r²SCAN predicts that perovskite HoScO₃ (100) has a surface energy of 1.5 J/m².
the study of a defect (r2SCAN+rVV10, against HSE06's band edges, with one trapped carrier's self-interaction removed) gives interstitial N in In7AlAs8 in F-43m a defect's formation energy in mid-gap, under the growth that favours it of 4.19 eV and an interstitial's formation energy in mid-gap, from its element of 2.05 eV.
r²SCAN gives a neutral N vacancy in LiHf2N3 in Immm (N-rich) a formation energy of 3.4 eV.
a learned potential, harmonic, on a structure that the potential relaxed and DFT didn't gives Mg₇Ta₁₆SbO₄₈ in Fmmm, No. 69 (element: Sb) a lowest optical phonon at Γ (negative if imaginary) by a learned potential of -120 cm⁻¹, a highest phonon at Γ without the LO shift by a learned potential of 853 cm⁻¹, a lowest phonon among the waves that double the cell (negative if imaginary) by a learned potential of -548 cm⁻¹, a most imaginary phonon (negative, or 0 if there is none) by a learned potential of -548 cm⁻¹ and a top of the phonon spectrum by a learned potential of 853 cm⁻¹.
r2SCAN+rVV10 gives Ag₂BeSnSeS₃ in Cm, No. 8 a shear modulus of 20 GPa and a Young's modulus of 55 GPa.
r²SCAN predicts that Hf3Zr2Ni2 in C2/m has a density of 10.33 g/cm³, an energy above competing phases of 33 meV/atom, a cohesive energy of 5.95 eV/atom and a states at Fermi level of 0.80 per eV per atom.
r2SCAN+rVV10 predicts that Ca₃Pt₂Bi₃ in Cmcm, No. 63 has a density of 9.16 g/cm³, an energy above competing phases of 36 meV/atom, a cohesive energy of 4.14 eV/atom and a states at Fermi level of 0.30 per eV per atom.
r²SCAN gives Zr₅C₃As₂ in R-3m, No. 166 a density of 6.76 g/cm³, an energy above competing phases of 16 meV/atom, a cohesive energy of 6.82 eV/atom and a states at Fermi level of 0.39 per eV per atom.
GGA-PBEsol predicts that Ca₂CrNbO₆ (010) in P2₁/c, No. 14 has a surface energy of 1.4 J/m².
r²SCAN gives HfWN₂ in P-6m2, No. 187 a formation energy of -1.0 eV per atom.
an optimally tuned hybrid (PBE-based) predicts that NdCu₃S₃ in P-31m, No. 162 (remark: 4f levels left out) has a theoretical excess of the least direct gap over the band gap, by the optimally tuned hybrid of 0.38 eV, a tuned share of exact exchange at short range of 24.4 % and a spread of the Wannier function that it's tuned on of 3.25 Å².
r²SCAN predicts that the (103) surface of SrAu2Ga2 in P4/nmm has a work function of 3.7 eV.
r2SCAN+U predicts that Li₂NiSnO₄ in P2/m, No. 10 has a formation energy of -1.9 eV per atom.
r²SCAN gives EuNiSi₃ in I4mm, No. 107 a bulk modulus of 106 GPa.
r²SCAN gives BiAuO₂ in Cmcm, No. 63 a net magnetic moment of 0.0 μB per atom.
HSE predicts that P₄S₅ in P2₁, No. 4 has a theoretical band gap of 3.2 eV.
r²SCAN predicts that Sc5SbS4 in Immm has a density of 4.10 g/cm³, an energy above competing phases of 81 meV/atom, a cohesive energy of 5.30 eV/atom and a states at Fermi level of 0.50 per eV per atom.
DD-r2SCANH with spin-orbit coupling gives wittichenite-type Cu₃SbS₃ a theoretical band gap of 1.7 eV. Experiment gives Cu3SbS3 (phase not stated) a band gap of 1.83 eV (approximate value).
HSE gives MgHg₂CdTe₄ in I-4, No. 82 a theoretical least direct gap of 1.21 eV.
r²SCAN predicts that NdNi2As2 in I4/mmm has a volume of 17 Å³ per atom. Experiment gives NdNi2As2 (P4/nmm) a volume of 16.15 Å³/atom (diffraction).
the study of adsorption in HSE06+D4 (starting from r2SCAN's structures) predicts that Hf₂CN (10-14) in R-3m, No. 166 has an adsorption energy of O by HSE06+D4 of 0.09 eV.
r²SCAN gives MnAl₃ (001) in Cmcm, No. 63 (remark: on (001), C next to Al, H to Mn) an energy of CH4's fragments side by side in r2SCAN of 0.07 eV.
r2SCAN, against HSE06's band edges predicts that interstitial Co in zinc-blende CdS in F-43m has a defect's deepest level, from the nearer band edge of 0.53 eV.
r²SCAN predicts that Pd₅Al₆ in Immm, No. 71 has a density of 7.01 g/cm³, an energy above competing phases of 43 meV/atom, a cohesive energy of 4.65 eV/atom and a states at Fermi level of 0.30 per eV per atom.
the study of adsorption in HSE06+D4 (starting from r2SCAN's structures) gives ZrNiZn₄ (10-11) in R3m, No. 160 (slab: large) an adsorption energy of S by HSE06+D4 of -2.31 eV.
r2SCAN+U gives PbMg₇Ni₁₆O₃₂ in C2, No. 5 a largest atomic moment of 1.62 μB, a magnetisation of 0.37 T and a lead of parallel spins over the best other order of 2 meV per magnetic atom.
r²SCAN predicts that K2AuP in Cmcm has a density of 4.54 g/cm³, an energy above competing phases of -60 meV/atom and a cohesive energy of 2.73 eV/atom.
GGA-PBEsol gives Mn5B6 in Cmmm a volume of 8 Å³ per atom.
r²SCAN predicts that HfFeAl in Cmcm, No. 63 has a largest atomic moment of 2.40 μB, a magnetisation of 0.36 T, a size of the spin polarisation at Fermi level of 5 % and a lead of parallel spins over the best other order of 6 meV per magnetic atom.
r2SCAN+rVV10 gives SrAgBi (10-11) in P6₃/mmc, No. 194 an ionization potential of 2.9 eV.
r²SCAN predicts that FeAl₆Si₂ in P-62m, No. 189 has a shear modulus of 65 GPa and a Young's modulus of 161 GPa.
r²SCAN predicts that In7Ga(AsF6)8 in R-3 has a volume of 15 Å³ per atom.